DFT results

Crystal	Symmetry	Case	Method	Remark	Result	expt.
ordered In0.5Ga0.5N	P3m1, No. 156	neutral antisite In on the Ga sublattice (In(Ga)) (site 1 of 4), vs. pure elements, 48 atoms/cell	PBEsol	doubtful: it includes the strain energy of another functional's geometry	E_form 1.14 eV	-
Al2CuCo	P4/mmm, No. 123	neutral antisite Cu on the Co sublattice (Cu(Co)), supercell of 32 atoms	r2SCAN	-	D(E) averaged from about 0.4 eV below to about 0.4 eV above EF 0.287 states/eV per atom; spin polarization near the Fermi level -14.51 %; largest local spin magnetic moment μ_spin 0.847 Bohr magnetons	-
karrooite (magnesium dititanate)	Cmcm, No. 63	-	PBE	-	lattice parameter a 3.755 angstrom; length of lattice vector b 9.814 angstrom; unit cell dimension c 10.12 angstrom; crystallographic density Dx 3.565 g/cm3; avg. NN distance rNN 1.900 angstrom; shortest interatomic contact 1.814 angstrom	a = 3.745, b = 9.728, c = 9.99 Å (diffraction, on the paper's own axes), density 3.66 g/cm³
zinc-blende Si0.5Ge0.5	-	(110) surface plane, 13.8 Å film with H-terminated surfaces	PBEsol	-	calculated electronic band gap 0.81 eV	Si0.5Ge0.5 (alloy, amorphous): optical gap 1.45 eV (film, hydrogenated a-Si,Ge:H, about 50 at.% Ge, glow discharge, Tauc plot)
Pd3Ca2Ge	R-3m, No. 166	neutral antisite Ca on the Ge sublattice (Ca(Ge)), supercell of 24 atoms	SCAN	-	D(E) averaged from about 0.4 eV below to about 0.4 eV above EF 0.425 states/eV per atom	-
ordered AlP0.8As0.2	R3m, No. 160	(11-20) surface plane, slab thickness = 7.8 Å	PET-OMAD-S+D3(BJ) (machine-learned potential)	-	surface energy γ 1.23 J/m²	-
ordered CsAl0.5Ga0.5S2	C2, No. 5	-	r2SCAN	-	electron effective mass 0.39 m_0	-
TiNbMo2	Imm2	-	PET-OMAD-S (machine-learned potential)	-	shear modulus (VRH average) 57.59 GPa; modulus of elasticity (Hill average) 156.4 GPa; ν (Hill average) 0.358; polycrystalline longitudinal sound velocity 5.467 km s⁻¹; vt (polycrystal) 2.574 km s⁻¹; θD^el 343.1 K	-
ordered Ge0.25Si0.75	Pm, No. 6	neutral Si vacancy defect (Vac(Si)) (site 9 of 9), 24-atom simulation cell, Ge-rich chemical potentials	MACE-MPA-0 (machine-learned potential)	-	E_form 2.50 eV	-
BaCu2As2	I4/mmm	(101) surface, 3.9 Å film	PBEsol	-	D(E) averaged from about 0.2 eV below to about 0.2 eV above EF 0.367 states/eV per atom	-
In3Al2P2As3	R3m	(11-20) surface, 4.1 Å film	r2SCAN	-	calculated direct gap Eg,dir 2.303 eV	-
ReFe3	P63/mmc	(0001) surface, 6.0 Å film	r2SCAN	doubtful	D(E) averaged from about 0.2 eV below to about 0.2 eV above EF 1.046 states/eV per atom	-
Ga3PN2	Cmc21, No. 36	-	WC	doubtful: it includes the strain energy of another functional's geometry	ΔHf -0.51 eV/atom	-
GeSi5	Imm2, No. 44	(100) surface plane, 7.7 Å film with H-terminated surfaces	PBEsol	-	slab thickness between the outermost non-H nuclei 5.810 angstrom; minimum interatomic distance excluding H atoms 2.343 angstrom	-
Sn6C5Ge	P3m1, No. 156	-	r2SCAN	-	D(E) averaged from about 0.4 eV below to about 0.4 eV above EF 0.165 states/eV per atom	-
ordered PdGe0.5Si0.5	Pmn21, No. 31	(100) surface plane, slab thickness = 6.9 Å	SevenNet-l3i5 (machine-learned potential)	-	surface energy γ 0.94 J/m²	-
TiPtSe2STe	-	sheet	PBEsol	doubtful	electron work function 4.61 eV	-
Ga3Pt2	P-3m1, No. 164	(0001) surface plane, slab thickness = 20.9 Å	PET-MAD-S 1.6 (machine-learned potential)	-	surface energy γ 1.25 J/m²	-
ScGe2SbSe5	P3m1, No. 156	sheet, 1-layer	PBE	doubtful	VBM depth below vacuum 6.15 eV	-
ordered Hf0.6Zr0.4Se2	P-3m1, No. 164	Te atom occupying a Se lattice site (Te(Se)) (site 1 of 5), sublattice concentration 1/30	r2SCAN+D3(BJ)	-	substitution energy 0.91 eV	-
hexagonal gadolinium sesquioxide	P-3m1, No. 164	-	PBEsol	-	largest local spin magnetic moment μ_spin 6.778 Bohr magnetons	-
ordered Ba0.5Sr0.5TiO3	P4mm, No. 99	-	HSE06	-	calculated width of the largest electronic gap close to EF 3.219 eV; calculated HOMO-LUMO gap 3.219 eV	Ba0.5Sr0.5TiO3 (alloy, Pm-3m): optical gap 3.05 eV (film, spin-coated at 5500 rpm on Si, annealed at 850 C, Tauc plot from reflectance)
ordered W0.5Mo0.5Ge	P-3m1, No. 164	(10-10) surface plane, slab thickness = 10.9 Å	PBEsol	-	avg. NN distance rNN 2.510 angstrom; slab thickness between the outermost nuclei 9.950 angstrom; shortest interatomic contact 2.465 angstrom	-
ordered PbSnSe1.5S0.5	I4/mmm, No. 139	-	rev-vdW-DF2	doubtful: it includes the strain energy of another functional's geometry	mixing energy relative to PbSnS2 and PbSnSe2 in the Pmm2 structure 4.444 meV atom⁻¹	-
skippenite (Bi2Se2Te)	-	sheet, 2-layer-thick film	PBE+D3(BJ)	-	avg. NN distance rNN 2.942 angstrom; vertical height h between the lowest and highest atoms 16.98 angstrom; average interlayer spacing 9.694 angstrom	-
GaAs	P63/mmc	(11-20) surface, 3.8 Å film	PBE	-	surface energy γ 0.17 J/m²	GaAs (F-43m): surface energy 0.73 J/m² (single crystal, (110) face, indentation bend fracture)
PdSe2	Pa-3	(001) surface, 12.5 Å film	r2SCAN	-	electron work function 5.01 eV	PdSe2 (puckered pentagonal layered, Pbca): work function 4.88 eV (film, 20 layers, Kelvin probe force microscopy)
Ga2NAs	R3m, No. 160	S atom occupying a N lattice site (S(N)), dopant: S, 14.3%	PBEsol	-	lattice parameter a 3.681 angstrom; unit cell dimension c 18.30 angstrom; mean dopant–neighbour distance over the 4 closest atoms 2.555 angstrom; per-atom volume change ΔV/V0 5.208 %	-
ordered Sn0.25Ge0.125Si0.625	R3m, No. 160	-	PBEsol	-	calculated HOMO-LUMO gap 0.000 eV	-
IrTiSi	Pnma, No. 62	neutral Ir vacancy defect (Vac(Ir)), supercell of 24 atoms	PBEsol	-	average outward displacement of the defect's nearest neighbors -0.172 angstrom; maximum atomic displacement in the host lattice 0.178 angstrom	-
RuTa	R-3m, No. 166	(11-20) surface plane, slab thickness = 7.3 Å	PBEsol	-	D(E) averaged from about 0.2 eV below to about 0.2 eV above EF 1.203 states/eV per atom	-
Pb3CdTe4	C2/m	(100) surface, 21.9 Å film	HSE06@PBE	-	conduction band minimum below the vacuum level 3.42 eV	-